Simulation summary

At the DFT-HSE06 level, NbVC2 (P4/mmm) (1 + 1 superlattice) shows a volume per atom of 10 Å³/atom. According to BEEF-vdW, 1T-PtSe2 (P-3m1) (remark: doubtful: it relaxed to a cell whose proportions differ from the given one's by over 8%) has a volume per atom of 24 Å³/atom. Experiment gives PtSe2 (P-3m1) a volume of 20.18 Å³/atom (diffraction). At the SevenNet-l3i5 (machine-learned potential) level, MnRhCoGa (F4̄3m, no. 216) shows a volume per atom of 13 Å³/atom. According to DFT-r2SCAN, Ba₂NiPtRu₂Ge₄ (P4̄m2, no. 115) ((1,1) superlattice) has a volume per atom of 21 Å³/atom. According to DFT-PBEsol, ordered Hf₁.₅Ti₁.₅Au (Pmmm, no. 47) ((1,1) superlattice) has a volume per atom of 18 Å³/atom. According to PET-MAD-S 1.6+D3(BJ) (machine-learned potential), ordered Zn₀.₅Cd₀.₅As₂ (P222₁, no. 17) ((2,2) superlattice) has a volume per atom of 23 Å³/atom. According to DFT-r2SCAN, YNiPtB₂C (Cmme, no. 67) ((1,1) superlattice) has a volume per atom of 12 Å³/atom. At the PET-OMAD-S (machine-learned potential) level, Y₃PSbAs (P4/mmm, no. 123) ((1,1) superlattice) shows a volume per atom of 25 Å³/atom. At the LAK level, Rb2Pb2AsBi (P3m1) shows a volume per atom of 42 Å³/atom. According to DFT-PBEsol, LaScZr₂P₄ (P2₁/m, no. 11) ((2,2) superlattice) has a volume per atom of 20 Å³/atom. At the DFT-PBEsol level, Zn2TeSe (I-42d) shows a volume per atom of 25 Å³/atom. According to DFT-r2SCAN, TaMo₂ (Fd3̄m, no. 227) has a volume per atom of 17 Å³/atom. According to DFT-PBEsol, Pd3CuAgSb (Pmmm) (1 + 1 superlattice) has a volume per atom of 15 Å³/atom. According to WC, AuIn (P6₃/mmc, no. 194) has a volume per atom of 22 Å³/atom. At the DFT-HSE06 level, V4MoWMnFe (Pmm2) (1 + 1 superlattice) shows a volume per atom of 13 Å³/atom. According to DFT-r2SCAN, Pt₂AgIn (P4/mmm, no. 123) has a volume per atom of 17 Å³/atom. According to DFT (LDA), LiCo2Si (Fm-3m) has a volume per atom of 10 Å³/atom. According to MACE-MPA-0+D3(BJ) (machine-learned potential), Cs₂Tl₂NiPdSe₄ (Pmn2₁, no. 31) ((2,2) superlattice) has a volume per atom of 29 Å³/atom. According to PET-OMat-S (machine-learned potential), B₄SbAsP₂ (Pm, no. 6) ((2,2) superlattice) has a volume per atom of 14 Å³/atom. According to DFT-r2SCAN, WMoRuRh (P4mm) (3 + 3 superlattice) has a volume per atom of 15 Å³/atom. At the DFT-r2SCAN level, Ba₂La₄FeCo (R3m, no. 160) ((2,2) superlattice) shows a volume per atom of 37 Å³/atom. According to EAM (force field), Pt2Cu3Ag3 (R-3m) (2 + 2 superlattice) has a volume per atom of 14 Å³/atom. At the PET-OMAD-S (machine-learned potential) level, CdZn5Se3S3 (R3) (1 + 1 superlattice) shows a volume per atom of 22 Å³/atom. At the DFT-PBEsol level, YSi3 (Cmcm) shows a volume per atom of 18 Å³/atom.